When GeO2 (Pa-3) is calculated with HISS, the theoretical band gap Eg is 4.36 eV. Experiment gives GeO2 (rutile, P42/mnm) a band gap of 4.68 eV (10 K, optical absorption). We ran PBEsol on Ra2SrBr6 (P-62m) and found that its reciprocal of the direction-averaged inverse hole effective mass is 0.805 mₑ, its polycrystalline shear modulus in the Voigt-Reuss-Hill approximation is 14.13 GPa, its Young's modulus E in the Hill approximation is 37.02 GPa, its C11 is 52.16 GPa and its C12 is 27.13 GPa.